Simulation summary

We ran DFT-r2SCAN on a (013) slab of wadsleyite (Mg2SiO4) (Imma, no. 74) (remark: may be polar) and found that its specific surface energy is 1.8 J/m².
When MnFeAl2 (P4/mmm, no. 123) is calculated with time-dependent r²SCAN, the energy of the dominant peak in the electron energy-loss spectrum from time-dependent DFT is 18.2 eV.
When HgIn2Se3 (C2/m, no. 12) is calculated with r²SCAN+rVV10, the bulk modulus B0 is 18 GPa.
When Bi4Te5S (R-3m) is calculated with r²SCAN+rVV10, the magnetic moment is 0.0 μB per atom.
When alpha-Sr3(PO4)2 (R-3m) is calculated with DFT-r2SCAN, the static εr is 16.
We ran DFT-r2SCAN on α-Na2PtO3 and found that its E_form is -1.3 eV per atom.
When Mg2Hg2TeSe3 (C2) is calculated with HSEsol, the ε∞ is 6.54, the lowest optical phonon frequency at Γ is 30 cm^-1 and the highest Γ-point phonon frequency including LO–TO splitting is 311 cm^-1.
When Mg3NF3 (Pm-3m, no. 221) is calculated with DFT-r2SCAN, the κph,a (300 K, r2SCAN BTE) is 19.35 W/(m K), the lattice thermal cond. κ_latt ∥ b (T = 300 K, r2SCAN, Boltzmann eq.) is 19.35 W/(m K), the r2SCAN BTE lattice thermal conductivity along c at 300 K is 19.35 W/(m K), the Λ50 at 300 K (phonon BTE, r2SCAN) is 34.2 nm, the directionally averaged lattice thermal conductivity κl at 300 K for a monoisotopic composition (Peierls–Boltzmann equation, r2SCAN) is 19.88 W/(m K) and the four-phonon contribution to the total scattering rate of heat-carrying phonons at 300 K (BTE, r2SCAN) is 16.0 %.
We ran linear response in r²SCAN on BaYZn2Ge2 (P-3m1, no. 164) (spin-orbit: if heavy) and found that its electron-phonon coupling parameter λel-ph is 0.616.
We ran DFT-HSE06 on 4H-SiC and found that its theoretical band gap Eg is 3.1 eV. When SiC (P63mc) is measured, the band gap is 3.25 eV (4H, indirect).
When kesterite Ag2ZnGeS4 (I-4, no. 82) is calculated with MPB, on r²SCAN with the gap of HSE06, the minimum pitch between two waveguides at 1550 nm is 1619 nm.
We ran DFT-HSE06 on Ba6ZrO8 (Fm-3m) and found that its atomic volume is 21 Å3/atom.
When an AgMg2InS4(001) slab (Cm, no. 8) (another cut of the same face) is calculated with DFT-r2SCAN, the specific surface energy is 0.6 J/m².
We ran r²SCAN with spin-orbit coupling on SrSn3Se4 (Pm, no. 6) and found that its band gap calculated with r2SCAN including spin-orbit coupling is 0.00 eV.
When Ti4Re3Ni (Im-3m, no. 229) (start: r²SCAN) is calculated with G0W0@r²SCAN, the τe at 2 eV (G₀W₀) is 11.6 fs, the G0W0 electron inelastic scattering length at 2 eV is 4.6 nm, the G0W0 quasiparticle lifetime of holes 2 eV below the Fermi level is 5.0 fs, the hole IMFP at 2 eV (G0W0) is 1.2 nm and the G0W0 electron inelastic scattering length at 5 eV is 0.8 nm.
When YSF (P6_3/mmc, no. 194) is calculated with r²SCAN+rVV10, the E_form is -3.3 eV per atom.
When Sc4TiN5 (C2/m) (spin-orbit: if heavy) is calculated with r²SCAN with the coupling to phonons, the Sommerfeld coefficient γ (r2SCAN, SOC-corrected where applicable) is 4.81 mJ/(mol K²).
We ran DFT-r2SCAN on BaZn2Si2O7 (Cmcm, no. 63) and found that its density ρ is 4.30 g cm⁻³, its E_hull (compound itself excluded from the hull) is -3 meV atom⁻¹ and its crystal binding energy relative to isolated atoms is 5.51 eV per atom.
We ran the Boltzmann equation for a metal (on r²SCAN's electron-phonon coupling, with PBEsol's spin-orbit correction) on CaAu2Si2 (I4/mmm, no. 139) and found that its electron mean free path λ at 300 K (r2SCAN, with any SOC correction) is 10.8 nm, its intrinsic (phonon-limited) resistivity ρ at 300 K is 14.65 μΩ cm, its electrical resistivity of a square nanowire 8 nm wide at 300 K (r2SCAN, with any SOC correction) is 27.9 μΩ cm, its τ_Drude (300 K, r2SCAN, SOC-corrected where applicable) is 10.9 fs, its maximum-to-minimum directional resistivity ratio from r2SCAN with any spin-orbit coupling correction is 1.48 and its phonon-limited resistivity at 300 K along the most conductive direction (r2SCAN, with any spin-orbit correction) is 11.47 μΩ cm.
When MgBi2 (C2/m) is calculated with r²SCAN+rVV10, the width of the photon-energy interval showing hyperbolic behaviour is 0.00 eV, the chroma in the L*a*b* color space is 1, the CIELAB L* is 85.6, the a* (redness/greenness) is 0.00, the CIELAB yellow-blue coordinate b* is -1 and the minimum ħω_p over polarizations is 3.05 eV.
We ran r²SCAN+rVV10 on CdInSbSe (R3m, no. 160) and found that its highest principal lattice thermal conductivity (LTC) at 300 K from an r2SCAN phonon BTE calculation is 6.01 W/(m K).
We ran DFT-r2SCAN on Li4Sm3Ge4 (Immm, no. 71) and found that its atomic volume is 20 Å3/atom. Measurements on it find a volume of 19.51 Å³/atom (200 K, diffraction).
When Zn3CrN4 (Pmn2_1, no. 31) is calculated with DFT-r2SCAN, the shear modulus of elasticity is 69 GPa and the Young's modulus E is 182 GPa.
We ran r²SCAN, from the optical spectrum on SmCuAl (P-62m) and found that its free-carrier plasma energy is 3.04 eV.
We ran DFT-r2SCAN on pyrite-type RuTe2 and found that its atomic volume is 22 Å3/atom. When it is measured, the volume is 21.75 Å³/atom (diffraction).
We ran Boltzmann equation in r²SCAN on Zn6VO4(PO4)3 (P1) and found that its proportion of κL due to wave-like phonon tunnelling at 300 K (Boltzmann equation, r2SCAN) is 13.71 %, its lattice thermal conductivity anisotropy ratio κ_max/κ_min at 300 K (BTE, r2SCAN) is 1.37, its r2SCAN phonon thermal conductivity κph in the direction of poorest heat conduction at 300 K is 1.90 W/(m K), its r2SCAN BTE mode-averaged phonon linewidth normalized by frequency at 300 K is 3.20 % and its average lattice thermal conductivity at 300 K from the Boltzmann transport equation with r2SCAN is 2.17 W/(m K).
When CuIn2AsS2 (I-4m2, no. 119) (temperature: 300) is calculated with DFT-HSE06, the lattice thermal conductivity along the c axis at 300 K (BTE, HSE06) is 5.72 W/(m K).
We ran r²SCAN+rVV10, from the optical spectrum on RhAuBi4 (P21/c) and found that its free-carrier plasma energy is 3.24 eV.
We ran DFT-r2SCAN on Fe3Ni (P6_3/mmc, no. 194) and found that its atomic volume is 12 Å3/atom.
We ran r²SCAN+rVV10 on AgHg2InTe4 (I-42m, no. 121) and found that its atomic volume is 34 Å3/atom.
When Zn4TeSe3 (R3m, no. 160) is calculated with HSEsol, the E_form is -0.8 eV per atom.
When Nb2Te (C2/m, no. 12) is calculated with DFT-r2SCAN, the electron mean free path–resistivity product λρ_0 is 31.1 10⁻¹⁶ Ω m², the ρλ along the best axis is 27.6 10⁻¹⁶ Ω m², the resistivity scaling figure of merit ρ0 × λ (worst axis) is 40.3 10⁻¹⁶ Ω m² and the transport spin polarization (negative if minority spins dominate) is 0.00 %.